First-principles data

With DFT-HSE06, we obtain for monoclinic HO2Tm (remark: 4f levels left out) a theoretical energy band gap of 5.7 eV.
Calculations on As2BaPt2Sr (P-3m1) with DFT-r2SCAN yield an E_form of -1.1 eV per atom.
With r2SCAN+U+rVV10, we obtain for AsF8Mn (Imm2) a crystal density of 3.88 g cm⁻³ and an energy relative to competing phases of 64 meV per atom.
Calculations on InIBr2 (C2/m) with HSEsol yield a theoretical energy band gap of 3.2 eV.
Calculations on GaN3TiZn (R3m) with DFT-r2SCAN yield an atomic volume of 11 Å³ per atom.
With HSEsol, we obtain for Ba3O4Si2Te3 (R3m) a theoretical energy band gap of 2.8 eV.
With DFT-PBE, we obtain for EuAuIn2 (Cmcm) an atomic volume of 25 Å³ per atom. As measured, EuAuIn2 (Cmcm) has a volume of 24.37 Å³/atom (diffraction).
Calculations on BrMoN (C2/m) with DFT-r2SCAN yield an E_form of -0.4 eV per atom.
Calculations on Rb3(OH)3·2H2O (Pm) with DFT-PBEsol yield an E_form of -1.2 eV per atom.
With DFT-PBE, we obtain for AlNb5Sn2 (I4/mcm) an atomic volume of 19 Å³ per atom.
Calculations on LaMoN3 (R3c) with G0W0 from r2SCAN yield an energy difference between the lowest direct and fundamental quasiparticle gaps (G₀W₀, r²SCAN starting point) of 0.38 eV.
With DFT-PBE, we obtain for AuPS4 (P-1) a crystal density of 2.74 g cm⁻³, an energy relative to competing phases of -58 meV per atom and an E_coh of 3.32 eV per atom.
Calculations on Li2O6RuSb (Pnn2) with DFT-r2SCAN yield an atomic volume of 11 Å³ per atom.
With DFT-r2SCAN, we obtain for CaCu2Te2 (P-3m1) a crystal density of 5.89 g cm⁻³, an energy relative to competing phases of 75 meV per atom and an E_coh of 3.61 eV per atom.
Calculations on CrLi2O3 (Fddd) with DFT-r2SCAN yield a max. atomic moment of 1.64 μ_B, a magnetization of 0.00 T and an E(lowest non-FM order) − E(FM) of -12 meV per magnetic atom.
With r2SCAN+rVV10, we obtain for CCl2NSc3 (P2/m) an E_form of -1.9 eV per atom.